DFT results

Within r2SCAN meta-GGA, the Cd_Mg defect in orthorhombic SnMgCa [Pnma] (25% Cd) is found to have a lattice constant a of 7.858 Å, a lattice constant b of 4.693 Å, a lattice constant c of 8.731 Å, a mean distance from the doped site to its 4 nearest neighbours of 2.963 Å and a change in volume per atom of -0.363 %.
The Te_Se defect (site 1 of 2) in rhombohedral AgPd₃Se₆ [R3] (1 in 24) was studied in r2SCAN meta-GGA, where its lattice constant a equals 6.579 Å, its lattice constant c equals 16.97 Å, its mean distance from the doped site to its 4 nearest neighbours equals 2.694 Å and its change in volume per atom equals 0.879 %.
The Al_In defect (site 5 of 5) in trigonal ordered In₀.₆₂₅Ga₀.₃₇₅Se [P3m1] (1 in 15) was studied in r2SCAN+D3(BJ), where its lattice constant a equals 3.905 Å, its lattice constant c equals 33.22 Å, its mean distance from the doped site to its 4 nearest neighbours equals 2.486 Å and its change in volume per atom equals -0.669 %.
Within r2SCAN meta-GGA, the Mn_Ge defect in orthorhombic Cu₂GeS₃ [Imm2] (1 in 5) is found to have a lattice constant a of 3.719 Å, a lattice constant b of 11.10 Å, a lattice constant c of 5.319 Å, a mean distance from the doped site to its 4 nearest neighbours of 2.351 Å and a change in volume per atom of -0.017 %.
Within r2SCAN meta-GGA, WGe2 [I4/mmm] is found to have a lattice constant a of 3.323 Å and a lattice constant c of 8.186 Å. When it is measured, a = 3.32, c = 8.192 Å (β, C11b MoSi2-type, high-pressure synthesised phase).
Within r2SCAN meta-GGA, the Ta_Hf defect in cubic Laves phase Fe₂Hf (6.25% Ta) is found to have a lattice constant a of 7.020 Å, a mean distance from the doped site to its 16 nearest neighbours of 2.926 Å and a change in volume per atom of -0.376 %.
tetragonal Cu₂Ag [I4/mmm] was studied in r2SCAN meta-GGA, where its lattice constant a equals 2.722 Å and its lattice constant c equals 10.92 Å.
tetragonal Co₂EuP₂ [I4/mmm] was studied in DFT (PBEsol), where its lattice constant a equals 3.805 Å, its lattice constant c equals 9.664 Å, its density equals 7.873 g/cm³, its mean distance to the nearest neighbour equals 2.368 Å and its shortest distance between two atoms equals 2.215 Å. As measured, it has a = 3.76, c = 11.337 Å (ThCr2Si2-type tetragonal, 300 K, powder XRD).
cubic Cr₂NiS₄ [Fd3̄m] was studied in DFT (PBEsol) (remark: doubtful), where its lattice constant a equals 9.542 Å.
Within r2SCAN meta-GGA, the Nb_Zr defect in cubic ordered Hf₀.₅Zr₀.₅Al₂ [F4̄3m] (1 in 4) is found to have a lattice constant a of 7.433 Å, a mean distance from the doped site to its 16 nearest neighbours of 3.101 Å and a change in volume per atom of -1.379 %.
Within DFT (PBEsol), trigonal Ag₃Co₅Ti₂ [P3m1] is found to have a lattice constant a of 2.652 Å and a lattice constant c of 22.13 Å.
Ga substituting for Al (8-fold site) in Rh3CoAl4 [P4/mmm] (1 in 16) was studied in DFT (PBEsol), where its lattice constant a equals 2.944 Å, its lattice constant c equals 11.72 Å, its mean distance from the doped site to its 8 nearest neighbours equals 2.566 Å and its change in volume per atom equals 0.140 %.
Within r2SCAN+D3(BJ), 1T-TiTe₂ is found to have a lattice constant a of 3.779 Å and a lattice constant c of 6.549 Å. In the lab, TiTe2 (P-3m1) shows a = 3.76 Å (hexagonal).
Within r2SCAN meta-GGA, Pb substituting for Ti in geikielite (MgTiO3) [R-3] (1 in 8) is found to have a lattice constant a of 5.105 Å, a lattice constant c of 13.93 Å, a mean distance from the doped site to its 6 nearest neighbours of 2.166 Å and a change in volume per atom of 2.429 %.
The Co_Mn defect in cubic GaCu₂Mn [Fm3̄m] (1 in 8) was studied in DFT (PBEsol), where its lattice constant a equals 5.831 Å, its mean distance from the doped site to its 8 nearest neighbours equals 2.505 Å and its change in volume per atom equals -0.615 %.
Within DFT (PBEsol), hexagonal InCuGd [P6̄2m] is found to have a lattice constant a of 7.376 Å, a lattice constant c of 3.950 Å, a density of 8.984 g/cm³, a mean distance to the nearest neighbour of 2.821 Å and a shortest distance between two atoms of 2.711 Å. Measurements on InCuGd (P-62m) find a = 7.463, c = 3.996 Å.
The Ge_Sb defect in tetragonal Y₂SbTe [P4/mmm] (1 in 8) was studied in r2SCAN meta-GGA, where its lattice constant a equals 4.363 Å, its lattice constant c equals 6.162 Å, its mean distance from the doped site to its 6 nearest neighbours equals 2.936 Å and its change in volume per atom equals -0.767 %.
The Ir_Pt defect in orthorhombic AgPtF₄ [Fmmm] (1 in 4) was studied in DFT (PBEsol), where its lattice constant a equals 7.993 Å, its lattice constant b equals 8.126 Å, its lattice constant c equals 10.53 Å, its mean distance from the doped site to its 4 nearest neighbours equals 1.901 Å and its change in volume per atom equals 1.395 %.
Within r2SCAN meta-GGA, tetragonal Al₄AgPt₃Sr₂ [P4̄m2] is found to have a lattice constant a of 4.452 Å and a lattice constant c of 10.18 Å.
Within r2SCAN meta-GGA, tetragonal Ir₂Ti₂Ca [I4/mmm] is found to have a lattice constant a of 4.226 Å, a lattice constant c of 10.85 Å, a density of 8.916 g/cm³, a mean distance to the nearest neighbour of 2.685 Å and a shortest distance between two atoms of 2.541 Å.
rhombohedral AuK₂Cs₃As₂ [R3̄m] was studied in HSE06 hybrid DFT, where its lattice constant a equals 6.072 Å and its lattice constant c equals 27.91 Å.
Within r2SCAN meta-GGA, the P_As defect in orthorhombic ordered CoAs₀.₂₅Sb₀.₇₅ [Pmm2] (1 in 4) is found to have a lattice constant a of 3.756 Å, a lattice constant b of 5.135 Å, a lattice constant c of 6.505 Å, a mean distance from the doped site to its 6 nearest neighbours of 2.312 Å and a change in volume per atom of -0.633 %.
trigonal GaIn₄ScN₆ [P3] was studied in r2SCAN meta-GGA, where its lattice constant a equals 6.033 Å and its lattice constant c equals 5.563 Å.
Vanadium at the tantalum position (site 2 of 2) in trigonal WNbTa₂S₈ [P3m1] (1 in 6) was studied in rVV10, where its lattice constant a equals 3.319 Å, its lattice constant c equals 24.67 Å, its mean distance from the doped site to its 6 nearest neighbours equals 2.436 Å and its change in volume per atom equals -0.569 %.